Calculated properties

formula	symmetry	case	method	remark	result	experiment
rock-salt SnAs	Fm-3m	at 2 GPa	r2SCAN	-	calculated band-gap energy 0.00 eV	-
tetragonal PbSrZr₂O₆	P4/mmm	-	PBE	-	calculated minimum vertical band gap 3.140 eV	-
tetragonal MgCu₂	I4/mmm	-	PBEsol	-	density of states N(E) averaged over approximately E_F ± 0.2 eV 0.316 states/eV per atom; average band velocity magnitude at E_F 10.49 10⁵ m/s	-
Ti7CoSi8	Pm	-	MACE-MPA-0 (machine-learned potential)	-	lowest optical-branch frequency at the BZ center (negative for an imaginary mode) 92.46 cm⁻¹	-
tetragonal HfGeO₄	P4̄2₁m	-	revTPSS	-	volume 11.1 A^3/atom	HfGeO4 (I41/a): volume = 10.34 Å³/atom (diffraction)
hexagonal La₂ZrN₂S₂	P6̄m2	-	LDA	-	volume 19.5 A^3/atom	-
LuNi2Si2	I4/mmm	-2% biaxial strain in the (001) plane	r2SCAN	-	volume 14.0 A^3/atom	-
hexagonal Cr₄ZnSiC₂	P6̄m2	-	TPSS	-	density of states N(E) averaged over approximately E_F ± 0.2 eV 0.660 states/eV per atom	-
monoclinic YGaO₃	C2/m	-	PBE	-	calculated minimum vertical band gap 3.221 eV	-
SnSi5C6	Pm	-1.5% biaxial strain in the (001) plane	PBEsol	doubtful	directional harmonic mean hole mass ⟨1/m_h*⟩⁻¹ 0.571 m₀	-
Sb2Se2Te	-	sheet, -1.5% biaxial strain in its plane	PBE	-	strain energy 3.560 meV per atom; mean normal membrane stress (tension positive) -1.313 N/m	-
BN	-	2D sheet	PBE	-	valence band maximum below the vacuum level 5.82 eV	-